Calculated properties

Within PBEsol, hexagonal nickel carbide (P6₃22) is found to have a bulk modulus of 241 GPa.
Within optB86b-vdW, cubic FeNi₂S₄ (Fd-3m) (cell parameters taken from FeCr₂S₄) (remark: doubtful) is found to have a density of states within about 0.4 eV of the Fermi level of 0.622 states/eV per atom, a spin polarisation near the Fermi level of -30.85 % and a largest spin moment on one atom of 2.738 μB.
HgAlInSe2Te2 (C2) was studied in MS0 (remark: doubtful: it includes the strain energy of another functional's geometry), where its formation energy equals -0.51 eV per atom.
Within HSE06, orthorhombic Mo₃Co₃Pt₂ (Pmm2) is found to have a calculated band gap of 0.00 eV.
Within r2SCAN, tetragonal WGeO₄ (P4/mmm) is found to have a density of states within about 0.2 eV of the Fermi level of 0.547 states/eV per atom.
Within SevenNet-l3i5 (machine-learned potential), Ca4SiGe3 (Cm) is found to have a bulk modulus of 43 GPa.
Within r2SCAN, tetragonal NbRh₂ (I4/mmm) is found to have a volume of 15.1 Å³ per atom.
Within HSE06, Pt3Pd4Sn (C2/m) is found to have a calculated band gap of 0.00 eV.
Within HSE12s+SOC, tetragonal Sr₄Au₃Sb (I4/mmm) ((001) biaxial strain, ε = +2%) is found to have a density of states within about 0.2 eV of the Fermi level of 0.434 states/eV per atom, an energy relative to the unstrained cell of 6.213 meV/atom and a mean in-plane stress, positive in tension of 1.540 GPa.
Sr2Pd4As3 (I-4m2) was studied in vdW-DF3-opt1, where its volume equals 20.6 Å³ per atom.
tetragonal TiPd₅Si (P4/mmm) was studied in LDA+SOC, where its density of states within about 0.2 eV of the Fermi level equals 0.469 states/eV per atom.
Within PET-MAD-S 1.6 (machine-learned potential), Hg2Zn2S3Te (R3m) (-1% biaxial strain in the (11-20) plane) is found to have a volume of 24.5 Å³ per atom.
orthorhombic Ga₂B₄N₃As₃ (Amm2) was studied in DD-PBE0+SOC, where its calculated band gap equals 0.90 eV.
rhombohedral Al₈PAs₄Sb₃ (R3m) was studied in PBEsol, where its formation energy equals -0.28 eV per atom.
Within PET-MAD-S 1.6 (machine-learned potential), tetragonal MgCd₂WN₄ (I-42m) is found to have a volume of 14.5 Å³ per atom.
cubic ordered Zr₀.₅Ti₀.₅Co (Fm-3m) was studied in PBEsol, where its density of states within about 0.2 eV of the Fermi level equals 1.233 states/eV per atom, its mean Fermi velocity equals 3.021 10⁵ m/s, its spin polarisation near the Fermi level equals -4.16 %, its shear modulus (Hill average) equals 34.00 GPa, its Young's modulus (Hill average) equals 94.82 GPa and its elastic constant C11 equals 190.6 GPa.
orthorhombic Co₂Ni (Pnma) was studied in PBEsol, where its magnetic moment equals 1.28 μB per atom.
monoclinic LuInCl₆ (C2/c) was studied in rev-vdW-DF2, where its formation energy equals -1.82 eV per atom.
Within MACE-MPA-0 (machine-learned potential), rhombohedral SrMg₂Bi₂O₈ (R-3) is found to have an elastic constant C44 of 12.15 GPa, a Poisson's ratio (Hill average) of 0.370, a longitudinal speed of sound in a polycrystal of 3.432 km/s, a transverse speed of sound in a polycrystal of 1.561 km/s and an elastic Debye temperature of 213.4 K.
trigonal ordered Sn₀.₅Ge₀.₄₃₇₅Si₀.₀₆₂₅ (P3m1) was studied in r2SCAN, where its calculated band gap equals 0.00 eV.
Within PBEsol, trigonal Be₃Hg₂Zn₃S₈ (P3m1) is found to have a formation energy of -0.67 eV per atom.
Within LDA, a two-dimensional (2D) nanosheet of CoCrS₂Br₂ is found to have a magnetic moment of 0.50 μB per atom.
tetragonal MgSc₂SiN₄ (I-42m) was studied in SevenNet-0 (machine-learned potential), where its bulk modulus equals 155 GPa.
Measurements on unstrained TeO2 (Pbca) find a volume of 15.36 Å³/atom (diffraction). β-tellurium dioxide (Pbca) (+0.8% strain applied along the [001] axis) was studied in rev-vdW-DF2, where its volume equals 15.2 Å³ per atom.
tetragonal LaCoAs (I4₁md) was studied in HSE06, where its elastic constant C33 equals 194.3 GPa, its elastic constant C44 equals 47.56 GPa, its Poisson's ratio (Hill average) equals 0.299, its longitudinal speed of sound in a polycrystal equals 4.766 km/s, its transverse speed of sound in a polycrystal equals 2.553 km/s and its elastic Debye temperature equals 312.3 K.
In the lab, Mg0.5Cd0.5 (Pmma) shows a volume of 21.31 Å³/atom (diffraction). rhombohedral ordered Mg₀.₅Cd₀.₅ (R-3m) was studied in LDA, where its volume equals 20.4 Å³ per atom.
Within MACE-MPA-0 (machine-learned potential), orthorhombic Bi₂SnO₅ (Cmc2₁) is found to have a formation energy of -1.49 eV per atom.
Cu7Ge (Fm-3m) was studied in PBEsol, where its calculated band gap equals 0.00 eV.
monoclinic AgCu (P2₁/m) was studied in MACE-MPA-0 (machine-learned potential), where its shear modulus (Hill average) equals 30.22 GPa, its Young's modulus (Hill average) equals 82.30 GPa, its Poisson's ratio (Hill average) equals 0.362, its longitudinal speed of sound in a polycrystal equals 3.849 km/s, its transverse speed of sound in a polycrystal equals 1.792 km/s and its elastic Debye temperature equals 242.9 K.
tetragonal CrRuPd₆ (P4/mmm) was studied in PET-OMat-S (machine-learned potential) (remark: without LO-TO splitting), where its highest zone-center phonon equals 214 cm⁻¹.
As measured, VRh (P4/mmm) has a = 2.749, c = 3.595 Å (diffraction). tetragonal VRh (P4/mmm) was studied in PBEsol, where its lattice constant a equals 2.701 Å, its lattice constant c equals 3.617 Å, its density equals 9.681 g/cm³ and its mean distance to the nearest neighbour equals 2.630 Å.
Within PBEsol, monoclinic GaSb₂Se (C2/m) is found to have a volume of 30.0 Å³ per atom.